Simulation summary

V2CrSi6 (C222), +2% biaxial strain in the (100) plane by GGA-PBEsol -> volume 12.6 Å³ per atom
orthorhombic ZnSn2PbTe4 (Pmm2) by GGA-PBEsol -> volume 29.6 Å³ per atom
tetragonal Pb3Ru4Mn (I4/mmm) by r2SCAN meta-GGA -> volume 17.0 Å³ per atom
CuMnO2 (P-1) by PET-OMat-S (machine-learned potential) -> volume 12.1 Å³ per atom [expt.: CuMnO2 (C2/m): volume 11.38 Å³/atom (diffraction)]
monoclinic Zn4Cd2SSe5 (Cm) by PET-MAD-S 1.6 (machine-learned potential) -> volume 24.1 Å³ per atom
monoclinic Sc4GeSe3 (P2/c), under biaxial strain of -1% in the (001) plane by PET-MAD-S 1.6 (machine-learned potential) -> volume 20.5 Å³ per atom
monoclinic Na5HF4 (C2/m) by PET-OMAD-S+D3(BJ) (machine-learned potential) -> volume 12.1 Å³ per atom
Fe6AlSi (P4/mmm) by PET-OMat-S (machine-learned potential) -> volume 11.8 Å³ per atom
orthorhombic Mo3W2Ta3 (Immm), +1.6% [010] uniaxial strain by GGA-PBEsol -> volume 16.3 Å³ per atom
triclinic C26H10N4 (P-1), at a pressure of 4 GPa by DFT-LDA -> volume 8.5 Å³ per atom [expt.: C26H10N4 (P-1) at ambient pressure: volume 12.45 Å³/atom (100 K, diffraction)]
Zn2MoO5 (C2) by CHGNet 0.3.0 (machine-learned potential) -> volume 12.8 Å³ per atom
SrPdH6 (R-3m) by r2SCAN meta-GGA -> volume 10.4 Å³ per atom
triclinic Ba2Se3 (P-1) by DFT-LDA -> volume 31.6 Å³ per atom
monoclinic CdBH5 (C2/c) by HSE06 hybrid DFT -> volume 10.5 Å³ per atom
cubic Ru3Ta (Pm-3m) by MS-PBEl -> volume 14.5 Å³ per atom
orthorhombic Ni2Ta2GeSi (Pmc21) by vdW-DF2 -> volume 14.8 Å³ per atom